DFT results

compound; symmetry; system; method; remark; result; lab value
Mn3Si; Pm-3m; on the lattice of Mn3Ge; r2SCAN; -; "elastic stiffness coefficient c12 66.30 GPa; elastic stiffness coefficient c44 102.9 GPa; highest spin moment of any atom 3.191 μB; ν_VRH 0.193; aggregate compressional wave velocity V_P 5.828 km/s; transverse acoustic velocity v_T in polycrystalline form 3.594 km/s"; unstrained Mn3Si (DO3, Fm-3m): ordered moment 0.19 μB (for Mn, A,C site)
CoIrScSi; F-43m; -; PBEsol; -; "elastic stiffness coefficient c12 165.4 GPa; elastic stiffness coefficient c44 80.99 GPa; highest spin moment of any atom 0.917 μB; ν_VRH 0.343; aggregate compressional wave velocity V_P 5.493 km/s; transverse acoustic velocity v_T in polycrystalline form 2.684 km/s"; -
CdCoO2; P4/mmm; -; PBEsol; -; "elastic stiffness coefficient c12 169.6 GPa; elastic stiffness coefficient c13 129.6 GPa; elastic stiffness coefficient c33 205.9 GPa; elastic stiffness coefficient c44 37.53 GPa; highest spin moment of any atom 2.590 μB; ν_VRH 0.394"; -
FeAlSn; I4mm; -; r2SCAN; -; "elastic stiffness coefficient c12 92.57 GPa; elastic stiffness coefficient c13 105.7 GPa; elastic stiffness coefficient c33 164.9 GPa; elastic stiffness coefficient c44 93.63 GPa; highest spin moment of any atom 1.397 μB; ν_VRH 0.292"; -
CoRh2Si; I4/mmm; -; LDA; -; "elastic stiffness coefficient c12 221.9 GPa; elastic stiffness coefficient c13 237.9 GPa; elastic stiffness coefficient c33 365.8 GPa; elastic stiffness coefficient c44 143.1 GPa; highest spin moment of any atom 1.403 μB; magnetocrystalline anisotropy K per atom (K > 0 for an easy axis) -0.179 meV per atom"; -
B2 RhFe; Pm-3m; on the lattice of RhGa; LDA; -; "elastic stiffness coefficient c12 165.2 GPa; elastic stiffness coefficient c44 107.1 GPa; highest spin moment of any atom 3.041 μB; ν_VRH 0.332; aggregate compressional wave velocity V_P 5.379 km/s; transverse acoustic velocity v_T in polycrystalline form 2.699 km/s"; unstrained RhFe (ordered, Pm-3m): ordered moment 3.1 μB (for Fe, ferromagnetic phase, approximate)
CoIrTaZn; F-43m; -; PBEsol; -; "elastic stiffness coefficient c12 226.4 GPa; elastic stiffness coefficient c44 121.1 GPa; highest spin moment of any atom 0.880 μB; ν_VRH 0.373; aggregate compressional wave velocity V_P 4.736 km/s; transverse acoustic velocity v_T in polycrystalline form 2.130 km/s"; -
NiPt2Y; P4/mmm; -; r2SCAN; -; "elastic stiffness coefficient c12 119.4 GPa; elastic stiffness coefficient c13 135.6 GPa; elastic stiffness coefficient c33 252.6 GPa; elastic stiffness coefficient c44 84.14 GPa; highest spin moment of any atom 0.480 μB; ν_VRH 0.309"; -
MnRbS2; I-4m2; -; PBEsol; not the ground state; "elastic stiffness coefficient c12 12.02 GPa; elastic stiffness coefficient c13 33.50 GPa; elastic stiffness coefficient c33 57.53 GPa; elastic stiffness coefficient c44 24.24 GPa; highest spin moment of any atom 3.539 μB; magnetocrystalline anisotropy K per atom (K > 0 for an easy axis) 0.020 meV per atom"; -
MnSeTe; P3m1; -; r²SCAN+rVV10; -; "elastic stiffness coefficient c12 26.98 GPa; elastic stiffness coefficient c13 27.09 GPa; elastic stiffness coefficient c33 34.54 GPa; elastic stiffness coefficient c44 10.47 GPa; highest spin moment of any atom 3.597 μB; ν_VRH 0.320"; -
FePd2Zr; I4/mmm; -; PBEsol; -; "elastic stiffness coefficient c12 163.6 GPa; elastic stiffness coefficient c13 134.7 GPa; elastic stiffness coefficient c33 286.8 GPa; elastic stiffness coefficient c44 92.93 GPa; highest spin moment of any atom 2.502 μB; ν_VRH 0.322"; -
Ni2Au; P-3m1; -; PBEsol; -; "elastic stiffness coefficient c12 170.6 GPa; elastic stiffness coefficient c13 132.8 GPa; elastic stiffness coefficient c33 299.8 GPa; elastic stiffness coefficient c44 64.87 GPa; highest spin moment of any atom 0.617 μB; ν_VRH 0.357"; -
AsFe3; Pm-3m; -; r2SCAN; -; "elastic stiffness coefficient c12 129.5 GPa; elastic stiffness coefficient c44 91.77 GPa; highest spin moment of any atom 2.910 μB; ν_VRH 0.313; aggregate compressional wave velocity V_P 5.591 km/s; transverse acoustic velocity v_T in polycrystalline form 2.914 km/s"; -
FeMnMoZn; F-43m; keeping the MoMnFeAl lattice; PBEsol; -; "elastic stiffness coefficient c12 202.7 GPa; elastic stiffness coefficient c44 131.8 GPa; highest spin moment of any atom 0.723 μB; ν_VRH 0.326; aggregate compressional wave velocity V_P 6.286 km/s; transverse acoustic velocity v_T in polycrystalline form 3.191 km/s"; -
Co2AuSn; P4/mmm; -; PBEsol; -; "elastic stiffness coefficient c12 105.7 GPa; elastic stiffness coefficient c13 162.7 GPa; elastic stiffness coefficient c33 224.2 GPa; elastic stiffness coefficient c44 113.0 GPa; highest spin moment of any atom 0.653 μB; ν_VRH 0.319"; -
CoGeIrSc; F-43m; -; PBEsol; -; "elastic stiffness coefficient c12 161.5 GPa; elastic stiffness coefficient c44 78.23 GPa; highest spin moment of any atom 0.936 μB; ν_VRH 0.354; aggregate compressional wave velocity V_P 4.998 km/s; transverse acoustic velocity v_T in polycrystalline form 2.377 km/s"; -
Pt3V; Pm-3m; -; vdW-DF-C09; -; "elastic stiffness coefficient c12 231.4 GPa; elastic stiffness coefficient c44 165.4 GPa; highest spin moment of any atom 1.383 μB; ν_VRH 0.309; aggregate compressional wave velocity V_P 4.998 km/s; transverse acoustic velocity v_T in polycrystalline form 2.625 km/s"; Pt3V (phase not stated): ordered moment 1 μB (for V, 1.7 K, atomically ordered)
Heusler FeCo2In; Fm-3m; -; PBEsol; -; "elastic stiffness coefficient c12 159.7 GPa; elastic stiffness coefficient c44 101.6 GPa; highest spin moment of any atom 2.840 μB; ν_VRH 0.334; aggregate compressional wave velocity V_P 5.440 km/s; transverse acoustic velocity v_T in polycrystalline form 2.717 km/s"; -
FeMnPtTi; F-43m; -; PBEsol; -; "elastic stiffness coefficient c12 178.8 GPa; elastic stiffness coefficient c44 93.78 GPa; highest spin moment of any atom 3.279 μB; magnetocrystalline anisotropy K per atom (K > 0 for an easy axis) 0.000 meV per atom; magneto-crystalline anisotropy energy (MAE) per volume (positive values favour an easy axis) 0.000 MJ/m³; m_L (most magnetic element) 0.027 μB"; -
CoHgNi2; P4/mmm; keeping the CoNi2Zn lattice; r2SCAN; -; "elastic stiffness coefficient c12 233.9 GPa; elastic stiffness coefficient c13 297.1 GPa; elastic stiffness coefficient c33 393.4 GPa; elastic stiffness coefficient c44 130.1 GPa; highest spin moment of any atom 1.928 μB; ν_VRH 0.362"; -
CrFe2Mn; Fm-3m; -; PBEsol; -; "elastic stiffness coefficient c12 215.7 GPa; elastic stiffness coefficient c44 153.7 GPa; highest spin moment of any atom 2.163 μB; ν_VRH 0.328; aggregate compressional wave velocity V_P 6.694 km/s; transverse acoustic velocity v_T in polycrystalline form 3.389 km/s"; -
CoSe2Zn; P-4m2; -; rVV10; not the ground state; "elastic stiffness coefficient c12 8.24 GPa; elastic stiffness coefficient c13 15.89 GPa; elastic stiffness coefficient c33 31.02 GPa; elastic stiffness coefficient c44 11.68 GPa; highest spin moment of any atom 2.030 μB; ν_VRH 0.278"; -
Fe3Si; Fm-3m; -; PBEsol; -; "elastic stiffness coefficient c12 186.2 GPa; elastic stiffness coefficient c44 163.7 GPa; highest spin moment of any atom 2.482 μB; ν_VRH 0.290"; C12 156 GPa (single crystal, 293 K, ultrasonic), C44 135 GPa (single crystal, 293 K, ultrasonic), ordered moment 1.2 μB (for Fe)
AlNiRu; P3m1; -; PBEsol; -; "elastic stiffness coefficient c12 135.6 GPa; elastic stiffness coefficient c13 106.0 GPa; elastic stiffness coefficient c33 370.2 GPa; elastic stiffness coefficient c44 85.01 GPa; ν_VRH 0.284; aggregate compressional wave velocity V_P 6.360 km/s"; -